How well do first-principles methods describe K2B2Se7 (C2/c)?

### Volume
| source | value | notes |
|---|---|---|
| r²SCAN+rVV10 | 25.76 Å³/atom | calculated |
| r²SCAN | 26.89 Å³/atom | calculated |
| experiment | 25.83 Å³/atom | diffraction |